Simulation summary

Q: What does r²SCAN give for CaSc2O4 (Fd-3m)?
A: The shear modulus is 52 GPa and the Young's modulus of elasticity is 139 GPa.

Q: What does r²SCAN give for MgSiSbP (I212121, No. 24)?
A: The shear modulus is 29 GPa and the Young's modulus of elasticity is 74 GPa.

Task: estimate the r2SCAN+U result for RbNa2CrO4 (I-42m, No. 121).
Answer: shear modulus 21 GPa and Young's modulus of elasticity 56 GPa

Q: What does r²SCAN give for Mn2SiO4 (manganese orthosilicate) (R-3, No. 148)?
A: The shear modulus is 20 GPa and the Young's modulus of elasticity is 58 GPa.
In the lab, Mn2SiO4 (Pnma) shows a shear modulus of 53.1 GPa (single crystal, 295 K, Brillouin spectroscopy).

Q: What does r²SCAN give for Sr3Zn2Bi4 (C2/m, No. 12)?
A: The shear modulus is 19 GPa and the Young's modulus of elasticity is 47 GPa.

Task: estimate the r2SCAN+U result for Bi2CuFeO6 (R3, No. 146).
Answer: shear modulus 57 GPa and Young's modulus of elasticity 148 GPa

Q: What does r²SCAN give for LuRu2Si2 (I4/mmm)?
A: The shear modulus is 84 GPa and the Young's modulus of elasticity is 217 GPa.

Task: estimate the r²SCAN result for ScHf3Si4 (Pm, No. 6).
Answer: shear modulus 89 GPa and Young's modulus of elasticity 222 GPa

Task: estimate the r²SCAN result for ZnGa2SiAs4 (I-4, No. 82).
Answer: shear modulus 48 GPa and Young's modulus of elasticity 118 GPa

Task: estimate the r2SCAN+U result for Al2VO5 (C2/c, No. 15).
Answer: shear modulus 136 GPa and Young's modulus of elasticity 341 GPa

Task: estimate the r2SCAN+U result for LiMn2O(PO4)2 (Pnma, No. 62).
Answer: shear modulus 47 GPa and Young's modulus of elasticity 120 GPa

Q: What does r²SCAN give for Sc6Fe2In (Immm, No. 71)?
A: The shear modulus is 36 GPa and the Young's modulus of elasticity is 92 GPa.

Q: What does r²SCAN give for Er3CSe2 (Immm, No. 71)?
A: The shear modulus is 68 GPa and the Young's modulus of elasticity is 165 GPa.

Task: estimate the r²SCAN result for MgSb2O6 (P-31m).
Answer: shear modulus 70 GPa and Young's modulus of elasticity 178 GPa

Q: What does r2SCAN+rVV10 give for ordered InAs0.25P0.75 (Amm2, No. 38)?
A: The shear modulus is 32 GPa and the Young's modulus of elasticity is 84 GPa.

Q: What does r²SCAN give for Ni2TaGa (Fm-3m, No. 225)?
A: The shear modulus is 51 GPa and the Young's modulus of elasticity is 142 GPa.

Q: What does r²SCAN give for Ge5Se6 (C2/m)?
A: The shear modulus is 22 GPa and the Young's modulus of elasticity is 56 GPa.

Task: estimate the GGA-PBEsol result for LaCu6Ag6 (Immm, No. 71).
Answer: shear modulus 38 GPa and Young's modulus of elasticity 103 GPa

Q: What does r²SCAN give for Hf4C3 (R-3m, No. 166)?
A: The shear modulus is 95 GPa and the Young's modulus of elasticity is 243 GPa.

Q: What does r²SCAN give for C14 Laves phase NbFe2 (P63/mmc, No. 194)?
A: The shear modulus is 94 GPa and the Young's modulus of elasticity is 238 GPa.

Q: What does r2SCAN+rVV10 give for BeSO4·4H2O (I-4c2, No. 120)?
A: The shear modulus is 12 GPa and the Young's modulus of elasticity is 33 GPa.

Task: estimate the r2SCAN+rVV10 result for La2O2(SO4) (lanthanum oxysulfate) (C2/c, No. 15).
Answer: shear modulus 44 GPa and Young's modulus of elasticity 117 GPa

Q: What does r²SCAN give for Y2AgZn16 (R3m, No. 160)?
A: The shear modulus is 54 GPa and the Young's modulus of elasticity is 136 GPa.

Q: What does r²SCAN give for TlDyTe2 (R-3m, No. 166)?
A: The shear modulus is 21 GPa and the Young's modulus of elasticity is 52 GPa.

Task: estimate the r²SCAN result for ScInF6 (R-3, No. 148).
Answer: shear modulus 23 GPa and Young's modulus of elasticity 43 GPa

Task: estimate the r2SCAN+D4 result for Sb4S3 (Pnma).
Answer: shear modulus 6 GPa and Young's modulus of elasticity 15 GPa

Task: estimate the r²SCAN result for Mg2Pd (Fd-3m, No. 227).
Answer: shear modulus 32 GPa and Young's modulus of elasticity 84 GPa

Task: estimate the r²SCAN result for Fe6Ga2B (Fm-3m, No. 225).
Answer: shear modulus 30 GPa and Young's modulus of elasticity 83 GPa

Task: estimate the r²SCAN result for D019 Fe3Ge (P63/mmc).
Answer: shear modulus 56 GPa and Young's modulus of elasticity 147 GPa

Q: What does r²SCAN give for Pd3Zn10 (Cm, No. 8)?
A: The shear modulus is 54 GPa and the Young's modulus of elasticity is 141 GPa.

Task: estimate the r²SCAN result for MgSnO3 (R3c).
Answer: shear modulus 99 GPa and Young's modulus of elasticity 250 GPa

Q: What does r2SCAN+rVV10 give for NaPdPS4 (I4/mcm, No. 140)?
A: The shear modulus is 15 GPa and the Young's modulus of elasticity is 39 GPa.